Computed values

Fe3Si [Fm-3m], Pb substituting for Fe (next to 4 Fe and 4 Si), 1 in 24 by LDA -> DOS near EF (about ±0.4 eV) 0.978 states/eV per atom, spin polarization near EF 1.19 %, total magnetic moment per cell 37.46 Bohr magnetons, maximum spin magnetic moment on a single atom 2.478 Bohr magnetons
V6CrMo3Al2 [I4mm] by SevenNet-l3i5 (machine-learned potential) -> compression modulus 190 GPa
Sr3ZnTaNbO9 [P3m1] by GGA-PBEsol (remark: doubtful) -> mh* (harmonic average over directions) 0.818 m_e
Ba7Sb4O [C2/m, #12], neutral point defect V(Sb) (8-fold site), 36-atom supercell by HSE06 -> calculated largest energy gap near the Fermi level 0.762 eV, calculated HOMO-LUMO energy gap ΔEHL 0.000 eV
Fe3Pt2Ni2 [P-1] by HSE06 (remark: doubtful: the cells may be in different spin or electronic states, so their differences needn't come from the stated change) -> magnetic moment per atom 1.7 μ_B/atom
Hf2WGa2 [P4/mbm, #127] by r²SCAN -> lattice parameter a 6.892 Å, cell length c 3.658 Å
MoSi2(001) slab [Pnma, #62], 16.7 Å thick film by GGA-PBEsol -> workfunction 3.8 eV; vs experiment: MoSi2 (I4/mmm): work function 4.5 eV
cubic MgO2(110) slab, 6.8 Å thick film by r²SCAN -> ionisation energy 5.5 eV
CoAg2Cu [R3m], (11-20) surface, 4.1 Å film by HSE06 -> magnetic moment per atom 0.6 μ_B/atom
MnCl2Br2 [P-1, #2], neutral point defect V(Mn), 30-atom supercell by GAM -> total magnetic moment per cell 15 Bohr magnetons, maximum spin magnetic moment on a single atom 3.430 Bohr magnetons
AlB2-type ScB2, point defect Sb(Sc), sublattice concentration 1/8 by r²SCAN+SOC -> substitutional energy 5.7 eV
Li4SSe [P4/mmm] by GGA-PBEsol (remark: without LO-TO splitting) -> top zone-centre optical mode 486 1/cm
Ga4B3P7 [Cm, #8], neutral point defect V(P) (site 5 of 7), supercell size: 42 atoms, reference: pure elements by r²SCAN -> defect formation energy 3.0 eV
Rb3AuSn4(100) slab [Pmmn, #59], 17.7 Å thick film by HSE06 -> average nearest-neighbor distance ⟨dNN⟩ 3.085 Å, slab thickness between the outermost nuclei 17.60 Å, minimum nearest-neighbour distance 2.791 Å
Cs4AuHCl2 [P2/m, #10], point defect I(Cl) (site 1 of 2), sublattice concentration 1/8 by HSE06 -> calculated largest energy gap near the Fermi level 3.272 eV, calculated HOMO-LUMO energy gap ΔEHL 3.272 eV
FeCo5 [R32, #155] by r²SCAN -> DOS near EF (about ±0.4 eV) 0.904 states/eV per atom, spin polarization near EF -74.13 %, maximum spin magnetic moment on a single atom 2.825 Bohr magnetons
Ti8PdSi2Sb4 [C2], neutral Pd-on-Si antisite, 30-atom cell by HSE12s -> DOS near EF (about ±0.4 eV) 0.631 states/eV per atom
L1₂-ordered Pt3Ag, point defect Ga(Pt), 8.33% Ga-doped by OFR2 -> DOS near EF (about ±0.4 eV) 0.810 states/eV per atom
BaMgS2(100) slab [Pnma, #62], 10.7 Å thick film by r²SCAN -> ionisation energy 5.3 eV
RbK3Na2As2 [P3m1, #156], neutral point defect V(Rb), supercell size: 32 atoms, reference: pure elements by BEEF-vdW (remark: doubtful: it includes the strain energy of another functional's geometry) -> defect formation energy 0.6 eV
TiIr2In(110) slab [P4/mmm, #123], 8.4 Å thick film by HSE06 -> DOS near EF (about ±0.2 eV) 0.519 states/eV per atom
Ti23PbAu8 [I-4m2, #119] by BEEF-vdW -> DOS near EF (about ±0.4 eV) 1.165 states/eV per atom
VMoO5 [P4/n], Gd substituting for Mo, 1 in 4 by r²SCAN -> spin polarization near EF 41.63 %, total magnetic moment per cell 7.929 Bohr magnetons, maximum spin magnetic moment on a single atom 6.759 Bohr magnetons
TiV4Pt5 [P4/mmm, #123] by r²SCAN -> DOS near EF (about ±0.2 eV) 0.701 states/eV per atom
Ti2AlC MAX phase [P63/mmc], Y substituting for Ti, 1 in 16 by r²SCAN+D3(BJ)-ATM -> DOS near EF (about ±0.4 eV) 0.402 states/eV per atom
A15 Nb3Ge, point defect Ti(Ge), sublattice concentration 1/8 by SevenNet-l3i5 (machine-learned potential) -> substitutional energy 1.1 eV
Sr2PdAg [P4/mmm, #123], point defect K(Sr), sublattice concentration 1/16 by GGA-PBEsol -> DOS near EF (about ±0.4 eV) 0.439 states/eV per atom
CdS [P42/mnm] by MACE-MPA-0 (machine-learned potential) -> second-order elastic constant C44 12.96 GPa, Poisson's ratio (Voigt–Reuss–Hill average) 0.370; vs experiment: CdS (P63mc): Poisson's ratio 0.364 (isotropic average of measured elastic constants)
La8Ge5Sb [I-4, #82], neutral point defect Sb(Ge) (site 2 of 2), supercell size: 28 atoms, reference: pure elements by LDA (remark: doubtful: it includes the strain energy of another functional's geometry) -> defect formation energy -1.0 eV
Cu2Al3(11-20) slab [P-3m1, #164], 8.2 Å thick film by HSE06 (remark: doubtful) -> DOS near EF (about ±0.2 eV) 0.188 states/eV per atom
ScSbO4(001) slab [P21/c, #14], 7.9 Å thick film by LDA -> E_vac − E_CBM 4.9 eV
ullmannite-type IrBiTe(001) slab, 16.3 Å thick film by HSE12 -> E_vac − E_CBM 4.3 eV